hexagonal InB$_5$N$_6$ in P-62m was studied in LDA, where its calculated bandgap equals 3.08 eV.
NaI in Fm-3m was studied in HSE06, where its calculated bandgap equals 4.57 eV. Experiment gives it a band gap of 6.0 eV.
Mg2TiGeO6 in R3 was studied in r²SCAN+rVV10, where its calculated bandgap equals 3.73 eV.
trigonal ZrSSe in P3m1 (on the lattice of SnSSe) was studied in GW (G0W0 from PBE), where its calculated bandgap equals 1.29 eV. As measured, unstrained ZrSSe (alloy, P-3m1) has a band gap of 1.32 eV (optical absorption).
trigonal InAl$_2$Sb$_3$ in P3m1 (+0.5% uniaxial strain along [0001]) was studied in HSE06@PBE, where its calculated bandgap equals 1.33 eV.
Within HSE06, trigonal InGaAlAs$_3$ in P3m1 (on the lattice of InGaAlP3) is found to have a calculated bandgap of 1.41 eV.
Within HSE06@PBE, Al2GaInSe6 in Cm, No. 8 (biaxially strained by -1.2% in the (001) plane) is found to have a calculated bandgap of 2.08 eV.
monoclinic RbAgAu$_6$S$_4$ in Cm (on the lattice of RbKAu6S4) was studied in PBE, where its calculated bandgap equals 0.58 eV.
Within PBE+D3(BJ), tetragonal Cu$_2$AsF in P-4m2 (remark: doubtful: it relaxed to a cell whose proportions differ from the given one's by over 8%) is found to have a calculated bandgap of 0.00 eV.
monoclinic In$_2$O$_3$ in C2/m was studied in HSE06@PBE, where its calculated bandgap equals 2.46 eV. Experiment gives In2O3 (Ia-3) a band gap of 2.6 eV (298 K, indirect).
Within LDA+U, rhombohedral AgSbTi$_2$O$_6$ in R3 (-0.75% biaxial strain in the (0001) plane) (remark: doubtful: it relaxed to a cell whose proportions differ from the given one's by over 8%) is found to have a calculated bandgap of 1.96 eV.
Within PBE0, cubic CsSnI$_3$ is found to have a calculated bandgap of 1.38 eV.
YGaAl2N4 in P-42m (on the lattice of InGaAl2N4) was studied in HSE06, where its calculated bandgap equals 3.30 eV.
Within MS2, orthorhombic CsBaI$_3$ in Pnma (-2.25% uniaxial strain along [001], other dimensions held) is found to have a calculated bandgap of 4.12 eV.
trigonal SnSi$_2$ in P3m1 (on the lattice of GeSi2) was studied in r²SCAN, where its calculated bandgap equals 0.00 eV.
Within HSE06@PBE, monoclinic YInGaN$_3$ in C2/m is found to have a calculated bandgap of 1.55 eV.